Computed values

We ran DFT (PBEsol) on NiCoCrTiSb2 (space group R3m) (superlattice, 2/2 stacking) and found that its density of states within about 0.4 eV of the Fermi level is 0.522 states/eV per atom, its spin polarisation near the Fermi level is 84.86 % and its largest spin moment on one atom is 3.150 μB.

We ran DFT (r2SCAN) on TaN (space group P-62m) and found that its density of states within about 0.4 eV of the Fermi level is 0.096 states/eV per atom.

When Sn2AgAu (space group Pmma) is calculated with PBE+D3(BJ), the density of states within about 0.4 eV of the Fermi level is 0.352 states/eV per atom.

We ran DFT (PBE) on CoPd (space group P-6m2) (1 + 1 superlattice) and found that its density of states within about 0.4 eV of the Fermi level is 1.144 states/eV per atom, its spin polarisation near the Fermi level is -72.84 % and its largest spin moment on one atom is 1.976 μB. When CoPd (alloy, Fm-3m) is measured, the ordered moment is 2 μB (for Co, neutron diffuse scattering).

When SnAu2Y2Ge (space group P3m1) (superlattice, 1/1 stacking) is calculated with r²SCAN+rVV10 (remark: doubtful), the density of states within about 0.4 eV of the Fermi level is 0.145 states/eV per atom.

When SnGeSe4 (space group P-3m1) (superlattice, 1/1 stacking) is calculated with r²SCAN+rVV10, the density of states within about 0.4 eV of the Fermi level is 0.162 states/eV per atom.

When BiLi2Ag (space group Fm-3m) is calculated with DFT (PBEsol) (remark: doubtful: the cell's symmetry or starting geometry may have kept it from a lower structure), the density of states within about 0.4 eV of the Fermi level is 0.268 states/eV per atom.

When TmFe2SiGe (space group I4mm) (1 + 1 superlattice) is calculated with DFT (PBE) (remark: doubtful), the density of states within about 0.4 eV of the Fermi level is 1.871 states/eV per atom.

We ran DFT (PBE) on Pb2Si2CGe3 (space group Pmm2) and found that its density of states within about 0.4 eV of the Fermi level is 0.316 states/eV per atom.

When Ru (space group Fm-3m) is calculated with DFT (PBEsol), the density of states within about 0.4 eV of the Fermi level is 1.049 states/eV per atom.

We ran MS2 on Ru6ScZrC2 (space group P4/mmm) (superlattice, 1/1 stacking) and found that its density of states within about 0.4 eV of the Fermi level is 0.357 states/eV per atom.

When Au (space group I4/mmm) is calculated with SCAN, the density of states within about 0.4 eV of the Fermi level is 0.271 states/eV per atom.

When AuYGe (space group P6_3mc) is calculated with DFT (r2SCAN) (remark: doubtful), the density of states within about 0.4 eV of the Fermi level is 0.162 states/eV per atom.

When Ta4Se7S (space group Cm) is calculated with PBE+D3(BJ) (remark: doubtful), the density of states within about 0.4 eV of the Fermi level is 0.627 states/eV per atom.

We ran DFT (PBE) on SrCa (space group Pmmm) (3 + 3 superlattice) and found that its density of states within about 0.4 eV of the Fermi level is 1.208 states/eV per atom.

When Zr4S4SeTe3 (space group Cm) is calculated with DFT (PBEsol), the density of states within about 0.4 eV of the Fermi level is 0.203 states/eV per atom.